compound  space group  theory  result  observed
Co3Pt2Ni3  R3m  GGA-PBEsol  formation energy 0.03 eV per atom  -
GaB4AsSb4  Cm  MACE-MPA-0 (machine-learned potential)  volume 19.3 Å³ per atom  -
copper(II) bromide  I-42d, no. 122  GAM  volume 30.1 Å³ per atom  CuBr2 (C2/m): volume = 25.58 Å³/atom (293 K, diffraction)
wurtzite copper hydride  -  WC  computed band gap 0.57 eV  -